Q: What does DFT (r2SCAN) give for In2GaP3 (space group I-4m2) (at 4 GPa)?
A: The unit cell dimension a is 3.992 Å, the c lattice constant is 17.08 Å, the crystal density is 4.786 g cm⁻³, the average nearest-neighbor distance ⟨d_NN⟩ is 2.429 Å, the distance from phosphorus to the closest atom in its first coordination shell is 2.363 Å and the longest center-to-vertex distance in the P coordination polyhedron is 2.502 Å.

Task: estimate the DFT (r2SCAN) result for Sr2TiNbO6 (space group I4/m).
Answer: unit cell dimension a 5.604 Å, c lattice constant 7.970 Å, crystal density 5.467 g cm⁻³, average nearest-neighbor distance ⟨d_NN⟩ 2.121 Å, distance from niobium to the closest atom in its first coordination shell 2.002 Å and longest center-to-vertex distance in the Nb coordination polyhedron 2.004 Å

Q: What does DFT (r2SCAN) give for rhombohedral lutetium indium gallium nitride (Lu2In2GaN5) (space group R-3m, No. 166)?
A: The unit cell dimension a is 3.290 Å, the c lattice constant is 39.25 Å, the crystal density is 9.739 g cm⁻³ and the average nearest-neighbor distance ⟨d_NN⟩ is 2.296 Å.

Q: What does DFT (PBEsol) give for GeS2 (space group Fdd2) (-0.8% uniaxial strain along [010])?
A: The unit cell dimension a is 11.02 Å, the unit-cell parameter b is 22.37 Å, the c lattice constant is 7.976 Å, the crystal density is 2.771 g cm⁻³, the average nearest-neighbor distance ⟨d_NN⟩ is 2.228 Å and the distance from sulfur to the closest atom in its first coordination shell is 2.226 Å.
Experiment gives GeS2 (Fdd2) a = 11.66, b = 22.34, c = 6.86 Å (diffraction, on the paper's own axes). Experiment gives unstrained GeS2 (orthorhombic, Fdd2) a density of 3.01 g/cm³ (298 K).

Q: What does hybrid DFT (HSE06) give for rhombohedral gold gallium oxide (AuGaO2) (space group R-3m, No. 166) (under 15 GPa pressure)?
A: The unit cell dimension a is 2.923 Å, the c lattice constant is 18.14 Å, the crystal density is 11.09 g cm⁻³, the average nearest-neighbor distance ⟨d_NN⟩ is 1.975 Å, the distance from oxygen to the closest atom in its first coordination shell is 1.954 Å and the longest center-to-vertex distance in the O coordination polyhedron is 2.038 Å.

Task: estimate the DFT (r2SCAN) result for trigonal lanthanum gold zinc arsenide (LaAuZnAs2) (space group P3m1, No. 156).
Answer: unit cell dimension a 4.344 Å, c lattice constant 6.979 Å, crystal density 8.023 g cm⁻³ and average nearest-neighbor distance ⟨d_NN⟩ 2.669 Å

Task: estimate the DFT (r2SCAN) result for chalcopyrite MgGeAs2.
Answer: unit cell dimension a 5.957 Å, c lattice constant 11.11 Å, crystal density 4.157 g cm⁻³ and average nearest-neighbor distance ⟨d_NN⟩ 2.482 Å

Task: estimate the DFT (r2SCAN) result for tetragonal Ta-Ni compound TaNi4 (space group I4/m, No. 87).
Answer: unit cell dimension a 5.749 Å, c lattice constant 3.546 Å, crystal density 11.78 g cm⁻³ and average nearest-neighbor distance ⟨d_NN⟩ 2.496 Å

Q: What does DFT (r2SCAN) give for GaIn4P2As3 (space group Imm2)?
A: The unit cell dimension a is 4.189 Å, the unit-cell parameter b is 4.199 Å, the c lattice constant is 29.77 Å, the crystal density is 5.174 g cm⁻³, the average nearest-neighbor distance ⟨d_NN⟩ is 2.549 Å and the distance from gallium to the closest atom in its first coordination shell is 2.442 Å.

Q: What does hybrid DFT (HSE06) give for orthorhombic lithium tin oxide (Li2SnO3) (space group Cmmm, No. 65) (-1.2% axial strain in the [100] direction)?
A: The unit cell dimension a is 4.097 Å, the unit-cell parameter b is 9.565 Å, the c lattice constant is 3.138 Å, the crystal density is 4.876 g cm⁻³, the average nearest-neighbor distance ⟨d_NN⟩ is 1.974 Å and the distance from oxygen to the closest atom in its first coordination shell is 1.937 Å.
Experimentally, unstrained Li2SnO3 (β, C2/c) has a density of 4.98 g/cm³ (single crystal, X-ray density, X-ray diffraction).

Task: estimate the DFT (r2SCAN) result for RbBa2TaO5 (space group Immm).
Answer: unit cell dimension a 4.062 Å, unit-cell parameter b 6.530 Å, c lattice constant 12.08 Å, crystal density 6.435 g cm⁻³ and average nearest-neighbor distance ⟨d_NN⟩ 2.277 Å

Q: What does HSE06+D3 give for monoclinic TeSe2 (space group C2, No. 5) (-1.6% axial strain in the [010] direction)?
A: The unit cell dimension a is 8.069 Å, the unit-cell parameter b is 4.307 Å, the c lattice constant is 5.218 Å, the crystal density is 5.232 g cm⁻³, the average nearest-neighbor distance ⟨d_NN⟩ is 2.444 Å and the distance from selenium to the closest atom in its first coordination shell is 2.382 Å.

Q: What does DFT (r2SCAN) give for monoclinic Y2SbSe (space group C2/m, No. 12)?
A: The unit cell dimension a is 7.352 Å, the unit-cell parameter b is 4.247 Å, the c lattice constant is 7.312 Å, the crystal density is 5.845 g cm⁻³, the average nearest-neighbor distance ⟨d_NN⟩ is 2.976 Å and the average bond length from Y to its 6 closest atoms is 2.996 Å.

Task: estimate the DFT (r2SCAN) result for hexagonal lead telluride (PbTe) (space group P6_3/mmc, No. 194) ((11-20) biaxial strain, ε = +1.2%).
Answer: unit cell dimension a 4.571 Å, c lattice constant 8.024 Å, crystal density 7.755 g cm⁻³, average nearest-neighbor distance ⟨d_NN⟩ 3.299 Å, distance from lead to the closest atom in its first coordination shell 3.299 Å and longest center-to-vertex distance in the Pb coordination polyhedron 3.308 Å
Experiment gives unstrained PbTe (Fm-3m) a density of 8.16 g/cm³ (given as specific gravity).

Task: estimate the DFT (r2SCAN) result for YNb2Al4 (space group I4/mmm).
Answer: unit cell dimension a 6.888 Å, c lattice constant 5.468 Å, crystal density 4.898 g cm⁻³ and average nearest-neighbor distance ⟨d_NN⟩ 2.735 Å

Q: What does DFT (r2SCAN) give for monoclinic La-Y-Bi compound LaYBi2 (space group C2/m, No. 12)?
A: The unit cell dimension a is 7.961 Å, the unit-cell parameter b is 4.596 Å, the c lattice constant is 7.939 Å, the crystal density is 7.833 g cm⁻³, the average nearest-neighbor distance ⟨d_NN⟩ is 3.220 Å and the average bond length from La to its 6 closest atoms is 3.302 Å.

Task: estimate the DFT (r2SCAN) result for orthorhombic Hf-Zr-Ag compound HfZr2Ag (space group Cmmm, No. 65).
Answer: unit cell dimension a 4.505 Å, unit-cell parameter b 4.507 Å, c lattice constant 8.433 Å, crystal density 9.094 g cm⁻³, average nearest-neighbor distance ⟨d_NN⟩ 3.061 Å and average bond length from Hf to its 12 closest atoms 3.152 Å

Q: What does DFT (r2SCAN) give for monoclinic Zr-Sc-Rh compound ZrScRh10 (space group C2/m, No. 12) (-0.75% axial strain in the [100] direction)?
A: The unit cell dimension a is 7.664 Å, the unit-cell parameter b is 7.732 Å, the c lattice constant is 6.212 Å, the crystal density is 11.05 g cm⁻³, the average nearest-neighbor distance ⟨d_NN⟩ is 2.687 Å and the distance from zirconium to the closest atom in its first coordination shell is 2.722 Å.

Task: estimate the DFT (r2SCAN) result for rhombohedral GaAlB3N5 (space group R3m, No. 160) (under 5 GPa pressure).
Answer: unit cell dimension a 2.791 Å, c lattice constant 34.39 Å, crystal density 4.277 g cm⁻³, average nearest-neighbor distance ⟨d_NN⟩ 1.616 Å, distance from nitrogen to the closest atom in its first coordination shell 1.497 Å and longest center-to-vertex distance in the N coordination polyhedron 1.888 Å

Q: What does DFT (r2SCAN) give for rhombohedral In2Al5P3As4 (space group R3m, No. 160)?
A: The unit cell dimension a is 4.040 Å, the c lattice constant is 69.32 Å, the crystal density is 3.849 g cm⁻³, the average nearest-neighbor distance ⟨d_NN⟩ is 2.444 Å, the distance from aluminum to the closest atom in its first coordination shell is 2.357 Å and the longest center-to-vertex distance in the Al coordination polyhedron is 2.470 Å.

Task: estimate the DFT (r2SCAN) result for monoclinic ordered Sn0.5Ge0.5S0.5Se0.5 (space group Cm, No. 8).
Answer: unit cell dimension a 6.885 Å, unit-cell parameter b 3.976 Å, c lattice constant 7.602 Å, crystal density 5.062 g cm⁻³, average nearest-neighbor distance ⟨d_NN⟩ 2.671 Å and average bond length from Se to its 3 closest atoms 2.650 Å

Q: What does DFT (r2SCAN) give for orthorhombic Cs2SiP2 (space group Ibam, No. 72)?
A: The unit cell dimension a is 7.551 Å, the unit-cell parameter b is 14.30 Å, the c lattice constant is 6.195 Å, the crystal density is 3.535 g cm⁻³, the average nearest-neighbor distance ⟨d_NN⟩ is 2.772 Å and the average bond length from P to its 2 closest atoms is 2.283 Å.
As measured, Cs2SiP2 (Ibam) has a = 7.462, b = 14.127, c = 6.196 Å (diffraction, on the paper's own axes).

Q: What does DFT (r2SCAN) give for cubic barium zirconium tin oxide (Ba2ZrSnO6) (space group Fm-3m, No. 225) (under 3 GPa pressure)?
A: The unit cell dimension a is 8.282 Å, the crystal density is 6.788 g cm⁻³, the average nearest-neighbor distance ⟨d_NN⟩ is 2.235 Å, the distance from tin to the closest atom in its first coordination shell is 2.058 Å, the longest center-to-vertex distance in the Sn coordination polyhedron is 2.058 Å and the ΔV/V is -1.756 %.

Task: estimate the DFT (r2SCAN) result for tetragonal Au-Zn-Ga compound AuZn2Ga (space group P4/mmm, No. 123).
Answer: unit cell dimension a 3.511 Å, c lattice constant 5.178 Å, crystal density 10.34 g cm⁻³ and average nearest-neighbor distance ⟨d_NN⟩ 2.587 Å